First-principles data

| Crystal | Space group | Functional | Remark | Volume [Å^3/atom] | expt. |
|---|---|---|---|---|---|
| MgPb₄Se₃Te₂ | Cm, #8 | SevenNet-0 (machine-learned potential) | - | 30 | - |
| AuCu3-type YSn₃ | Pm-3m, #221 | r2SCAN | - | 26 | - |
| Pt₃TeSSe₄ | Cm, #8 | GFN1-xTB (tight binding) | - | 20 | - |
| Al3InP2AsSb | Pmm2 | PBE | - | 25 | - |
| SnCO₄ | I-4, #82 | MACE-MPA-0 (machine-learned potential) | - | 13 | - |
| YGaAlN₃ | Cc, #9 | PET-MAD-S 1.6+D3(BJ) (machine-learned potential) | - | 13 | - |
| tetragonal tungstia | P4/ncc, #130 | PET-OMat-S (machine-learned potential) | doubtful | 14 | volume 13.74 Å³/atom (diffraction) |
| Ga₂NAs | P3m1, #156 | PET-OMAD-S (machine-learned potential) | - | 17 | - |
| Na₃BSe₂S | Cc, #9 | PBEsol | - | 22 | - |
| ordered Sn₀.₁₂₅Si₀.₃₇₅Ge₀.₅ | P-43m, #215 | LDA | - | 22 | - |
| Y₂HfB₆ | R-3m, #166 | PET-OMAD-S (machine-learned potential) | - | 11 | - |
| TaSe₂ (tantalum(IV) selenide) | P6₃/mmc, #194 | optB88-vdW | - | 23 | volume 21.58 Å³/atom (diffraction) |
| ZnBi | Pbca, #61 | PET-OMat-S (machine-learned potential) | - | 28 | ZnBi (P63mc): volume 33.44 Å³/atom (diffraction) |
| Mn₃As₂ | C2/m, #12 | PBEsol | - | 13 | - |
| Li₃AgBe₄P₄ | I4mm, #107 | PET-OMat-S (machine-learned potential) | - | 13 | - |
| AgCuSn | I4/mmm, #139 | PET-OMat-S (machine-learned potential) | - | 19 | - |